Calculated properties

PBE gives Sr2SnTiO6 (space group Pmm2, orthorhombic) a heat of formation of -2.67 eV/atom.

optB86b-vdW predicts that indium(II) sulfide (space group P63/mmc, hexagonal) (initialized in the wurtzite phase) has a heat of formation of -0.42 eV/atom. Measurements on InS (Pnnm) find a formation enthalpy of -33 kcal/mol (298 K).

HSE06@PBE predicts that an ultrathin sheet of tungsten disulphide has an electron affinity (EA) of 3.56 eV.

PBE predicts that WMoCo6 (space group P-6m2, hexagonal) (ε_[11-20] = -1%, uniaxial) has a DOS near EF (about ±0.2 eV) of 0.722 states/eV per atom, a near-EF spin polarization of -13.37 %, a maximum atom-resolved spin moment of 0.386 Bohr magnetons, a strain energy per atom of 1.524 meV per atom and an applied uniaxial stress (σ > 0 for tension) of -3.982 GPa.

PBEsol predicts that BaTiO2S (space group P4/mmm) has an atomic volume of 15.9 A^3/atom.

WC gives pyrochlore Bi2Sn2O7 (space group Fd-3m) an electron effective mass m* of 0.39 m₀.

HSE06 predicts that GeSi3 (space group P-4m2, tetragonal) has a computed direct band gap of 1.248 eV.

r2SCAN gives AlGaMgO4 (space group R3m, rhombohedral) (at 6 GPa) an electron effective mass m* of 0.35 m₀.

LDA predicts that GaAlSb2 (space group P3m1, trigonal) (ε_[1-100] = +1%, uniaxial) has an atomic volume of 28.4 A^3/atom.

rev-vdW-DF2 predicts that an ultrathin sheet of SnGeBi4Te8 (uniaxial strain of +1.5% in the sheet plane, transverse to the shortest primitive vector) has an ionisation energy of 5.07 eV.

PBEsol predicts that Ta2Nb4AsP5 (space group Cm, monoclinic) (ε_[010] = -2%, uniaxial) has an atomic volume of 15.7 A^3/atom.

r2SCAN predicts that MnNiAlSn (space group F-43m, cubic) has a DOS near EF (about ±0.2 eV) of 0.431 states/eV per atom, a Fermi velocity averaged over the Fermi surface of 4.868 10⁵ m/s, a near-EF spin polarization of 11.58 % and a maximum atom-resolved spin moment of 3.754 Bohr magnetons.

PBE predicts that MnSnSe3 (space group R3) (+2% uniaxial strain along [0001], other dimensions held) has a DOS near EF (about ±0.2 eV) of 0.412 states/eV per atom, a near-EF spin polarization of 10.12 %, a maximum atom-resolved spin moment of 4.048 Bohr magnetons, a strain energy per atom of 1.228 meV per atom and an applied uniaxial stress (σ > 0 for tension) of 0.871 GPa.

PBEsol predicts that Cs2HgSe2 (space group Pbam, orthorhombic) has a total (electronic + ionic) dielectric constant of 7.5.

PBEsol predicts that CdZnSe2 (space group P3m1, trigonal) (in the MgZnSe2 lattice) has a mean distance to the closest neighbouring atom of 2.461 angstrom and an average nearest-neighbor distance at the 4-coordinate Cd site of 2.573 angstrom.

PBEsol predicts that HfSnO4 (space group Cmmm, orthorhombic) (ε_[100] = -2.4%, uniaxial) has a strain energy per atom of 8.188 meV per atom and an applied uniaxial stress (σ > 0 for tension) of -8.643 GPa.

SevenNet-l3i5 (machine-learned potential) gives an ultrathin sheet of Al4TeSeS2 (remark: without LO-TO splitting) a highest optical phonon frequency at Γ of 512 1/cm.

rigid-ion Morse (force field) gives CrFeO3 (space group R-3, rhombohedral) (ε_[0001] = -2.4%, uniaxial) a strain energy per atom of 4.402 meV per atom and an applied uniaxial stress (σ > 0 for tension) of -5.968 GPa.

PBE predicts that CoNiSnSi (space group P4mm) (-1.5% biaxial strain in the (001) plane, other dimensions held) (remark: doubtful) has a DOS near EF (about ±0.2 eV) of 0.620 states/eV per atom.

PBEsol predicts that Ru3Ir (space group Pmm2, orthorhombic) has an atomic volume of 13.5 A^3/atom.

r2SCAN gives MgMo4Al (space group C2/m, monoclinic) (under biaxial strain of +1.2% in the (001) plane) an atomic volume of 16.4 A^3/atom.

HSE06@PBE gives W4S5Se3 (space group Pm, monoclinic) (under biaxial strain of +3% in the (001) plane) a computed direct band gap of 1.597 eV.

rev-vdW-DF2 gives Ge2BiSbS5 (space group R3m) (+1.6% uniaxial strain along [0001], other dimensions held) a strain energy per atom of 0.595 meV per atom and an applied uniaxial stress (σ > 0 for tension) of 0.580 GPa.

PBEsol gives WMoN2 (space group Pmm2) (-2% uniaxial strain along [100]) a computed energy gap of 0.00 eV.

PBEsol predicts that CsAlS2 (space group Fd-3m, cubic) has a softest optical mode frequency at q = 0 (negative if unstable) of -136.6 1/cm, an average electronic part of the relative permittivity of 3.925, a directionally averaged long-wavelength refractive index of 1.981 and an extraordinary minus ordinary refractive index of 0.000.

PBEsol predicts that MgCu2-type ScNi2 (under biaxial strain of +1% in the (001) plane) has an atomic volume of 13.3 A^3/atom. In the lab, unstrained ScNi2 (Fd-3m) shows a volume of 13.84 Å³/atom (diffraction).

CHGNet 0.3.0 (machine-learned potential) predicts that L12 Pt3Ga (space group Pm-3m) has an atomic volume of 15.4 A^3/atom. As measured, Pt3Ga (P4/mbm) has a volume of 14.76 Å³/atom (diffraction).

LDA predicts that an ultrathin sheet of In5GaSe6 (+1.2% equibiaxial in-plane strain) (remark: doubtful) has an electron affinity (EA) of 4.61 eV.

PBE gives Ni2ZnGa (space group Pmm2, orthorhombic) a DOS near EF (about ±0.4 eV) of 0.517 states/eV per atom.

GFN1-xTB (tight binding) gives WTiS2Se2 (space group P3m1, trigonal) (remark: doubtful: it relaxed to a cell whose proportions differ from the given one's by over 8%) a DOS near EF (about ±0.2 eV) of 0.699 states/eV per atom, a Voigt–Reuss–Hill shear modulus of 20.49 GPa, a polycrystalline Young's modulus (Hill) of 54.77 GPa, an elastic constant C11 of 147.3 GPa, an elastic constant C12 of 38.05 GPa and an elastic constant C13 of 17.09 GPa.

HSE06@PBE gives Ga5P2As3 (space group Cm, monoclinic) (ε_[100] = +4.5%, uniaxial) a computed direct band gap of 1.341 eV. Experimentally, unstrained GaAs0.6P0.4 (alloy, F-43m) has a band gap of 1.91 eV (300 K).

PET-OMat-S (machine-learned potential) gives VNb (space group P21/m) an atomic volume of 16.0 A^3/atom.